formula, space group, functional, volume [Å³ per atom], measured
hafnium lead carbide (Hf6Pb3C4), P-6m2, DFT (r2SCAN), 17.6, -
Cu24AsSe6S5, P1, DFT (r2SCAN), 16.0, -
LiNbO3-type FeScO3, -, DFT (PBEsol), 10.6, -
Cu-Bi compound CuBi, Pmma, r2SCAN+rVV10, 21.7, -
δ-WN, P-6m2, DFT (r2SCAN), 10.2, volume 10.23 Å³/atom (diffraction)
Be3GePN5, C2, DFT (r2SCAN), 8.3, -
sodium lithium tin nitride (Na2LiSn3N3), P31m, r2SCAN+rVV10, 16.8, -
Pt3ZnSi5, C2/c, DFT (r2SCAN), 15.9, -